Compound  Space group  Case  expt.  Method  Result
ordered In$_{0.5}$Al$_{0.5}$N  P3m1, trigonal  +1% (11-20) biaxial strain, out-of-plane dimension fixed  In0.5Al0.5N (alloy, wurtzite, P63mc): optical gap = 2.56 eV (film, sputtered on sapphire, degenerate n-type 10^20-10^21 cm-3, Burstein-Moss shifted)  HSE06  theoretical band gap 1.96 eV
La$_2$PdTe  R-3m, rhombohedral  -  -  HSE03  volume 31.4 Å³/atom
aluminium nitride (AlN)  Fm-3m, cubic  -  AlN (F-43m): smallest direct gap = 5.93 eV (film, spectroscopic ellipsometry)  r²SCANh  theoretical smallest direct gap 7.383 eV
Al4NPAs2  P-4m2  on the lattice of Ga4NPAs2  -  PBE0-1/3  theoretical smallest direct gap 2.521 eV
CsCdAs  P4/nmm, tetragonal  -  -  r²SCAN  volume 32.0 Å³/atom
VRh  P2/m, monoclinic  -  VRh (P4/mmm): volume = 13.58 Å³/atom (diffraction)  HSE06  volume 13.2 Å³/atom
elemental silicon-III  -  uniaxial strain ε = +2.4% along [111]  unstrained Si (Ia-3): volume = 18.26 Å³/atom (diffraction)  Stillinger-Weber (force field)  volume 17.8 Å³/atom
SnGe$_3$Si$_2$N$_8$  R3m, rhombohedral  -  -  r²SCAN  energy of formation -0.28 eV/atom